formula	symmetry	system	experimental value	functional	remark	result
Si	P43212	-	Si (cubic, Fd-3m): band gap 1.12 eV (298 K)	HSE06 hybrid DFT	-	calculated Eg 1.7 eV
SiGe7	P-4m2	at 4 GPa	-	Tersoff (force field)	-	average volume per atom 21 Å³ per atom
Sc4NSe3	Cmmm	-	-	MACE-MPA-0 (machine-learned potential)	without LO-TO splitting	top zone-centre optical mode 376 cm⁻¹
NiWB	Cmcm	on the lattice of TaNiB	-	BEEF-vdW	-	DOS within ~0.2 eV of EF 0.530 states/eV per atom
Mg2InSbO6	R3	-	-	HSE06 hybrid DFT	-	calculated smallest direct gap 4.176 eV
Cu3HfS4	P-43m	-	-	vdW-DF2	-	νH 0.270; aggregate compressional wave velocity VP 3.250 km/s; vt (polycrystal) 1.825 km/s; Debye characteristic temperature from elastic data 208.6 K
LiPtIn2	Fm-3m	-	-	r²SCAN+rVV10	-	DOS within ~0.2 eV of EF 0.225 states/eV per atom; average electron speed at the Fermi level 12.07 10⁵ m/s
Zn2Ti3Hf	P-3m1	on the lattice of HfTi3Al2	-	DFT-LDA	-	magnetic moment per atom 0.0 μB/atom
antiperovskite PbSr3O	-	-1% biaxial strain in the (110) plane	-	DFT (PBEsol)	-	energy relative to the unstrained structure 1.846 meV per atom; mean in-plane stress σ∥ (positive = tensile) -1.131 GPa
alpha-titanium	P6_3/mmc	+0.5% uniaxial strain along [11-20]	-	TM	-	DOS within ~0.2 eV of EF 1.033 states/eV per atom; average electron speed at the Fermi level 2.868 10⁵ m/s; energy relative to the unstrained structure 0.057 meV per atom; uniaxial stress σ (positive in tension) 0.772 GPa
K3HCl2	P-3m1	+0.75% uniaxial strain along [11-20]	-	HSE06+BSE	-	exciton binding energy (lowest direct state) 1.640 eV; lowest bright exciton energy 3.622 eV; n at 589 nm including e–h interaction 1.792
Rb4SSe	P4/mmm	+1% biaxial strain in the (001) plane	-	r2SCAN meta-GGA	-	energy relative to the unstrained structure 0.765 meV per atom; mean in-plane stress σ∥ (positive = tensile) 0.296 GPa
HfCuO3	R3c	-	-	DFT (PBEsol)	doubtful: the cell is unstable against strain in DFT	single-crystal elastic constant C11 237.6 GPa; single-crystal elastic constant C12 184.3 GPa; single-crystal elastic constant C13 140.3 GPa; single-crystal elastic constant C33 253.7 GPa; single-crystal elastic constant C44 -22.87 GPa
L12 InPt3	-	-	volume 15.86 Å³/atom (diffraction)	DFT (PBEsol)	-	average volume per atom 16 Å³ per atom
Sn4Te5	I4/m	-	-	DFT (PBEsol)	-	DOS within ~0.2 eV of EF 0.596 states/eV per atom; shear modulus (VRH average) 13.07 GPa; aggregate Young's modulus Y (VRH) 34.88 GPa; single-crystal elastic constant C11 64.89 GPa; single-crystal elastic constant C12 16.13 GPa; single-crystal elastic constant C13 17.38 GPa
AgTlS	P4/nmm	-	AgTlS (phase not stated): formation enthalpy -72.9 kJ/mol (298 K, EMF)	r²SCAN+rVV10	-	heat of formation -0.3 eV/atom
Cs2Na2Mg4Sb3As	I4mm	-	-	DFT (PBEsol)	-	heat of formation -0.5 eV/atom
Bi2Te3-type indium(III) telluride	-	+2.4% uniaxial strain along [0001]	unstrained In2Te3 (F-43m): volume 35.18 Å³/atom (diffraction)	rVV10	-	average volume per atom 33 Å³ per atom
Ta2LaGe2	I4/mmm	-	-	DFT (PBEsol)	-	DOS within ~0.2 eV of EF 0.333 states/eV per atom; shear modulus (VRH average) 45.65 GPa; aggregate Young's modulus Y (VRH) 122.7 GPa; single-crystal elastic constant C11 161.4 GPa; single-crystal elastic constant C12 154.6 GPa; single-crystal elastic constant C13 80.06 GPa
Al2CdZnAs2O2	P2_1	-	-	HSE06 hybrid DFT	-	heat of formation -1.1 eV/atom
NbTa2AsB2	Amm2	-	-	r2SCAN meta-GGA	without LO-TO splitting	top zone-centre optical mode 515 cm⁻¹
AlAgRb2Cl6	Fm-3m	-	-	PBEsol+D3(BJ)	-	average volume per atom 24 Å³ per atom
PdLiNaF6	P312	-	-	DD-RSH-CAM	-	calculated Eg 8.9 eV
Cs6OTeS	P3m1	-	-	WC	-	calculated Eg 1.8 eV
Mg2SeTe	R-3m	-	-	DFT (PBEsol)	-	calculated Eg 0.4 eV
Sn2CdBa3O8	Pm	-	-	HSE06 hybrid DFT	doubtful: it includes the strain energy of another functional's geometry	heat of formation -2.0 eV/atom
GeS2O8	C2/m	-	-	PBEsol+D3(BJ)	-	harmonic average of the effective mass of holes over crystal directions 3.604 m₀
MnTa3	P4/mmm	-	-	HSE06 hybrid DFT	-	heat of formation 0.2 eV/atom
ZnCd3S3Te	Pm	-	-	HSE06 hybrid DFT	-	a 6.845 angstrom; b 4.223 angstrom; c-axis length 7.269 angstrom; D_calc 4.951 g/cm^3; average distance from each atom to its closest neighbor 2.488 angstrom; lattice parameter β (conventional cell) 90.54 deg
Au2CaSr3Sb2	P-4m2	-	-	HSE06 hybrid DFT	-	average volume per atom 30 Å³ per atom
PtAl3	Pm-3m	-	-	r2SCAN meta-GGA	-	DOS within ~0.2 eV of EF 0.424 states/eV per atom; average electron speed at the Fermi level 6.828 10⁵ m/s
Ba4As2HBr	R-3m	+3% biaxial strain in the (0001) plane, other dimensions held	-	DSH	-	calculated smallest direct gap 2.731 eV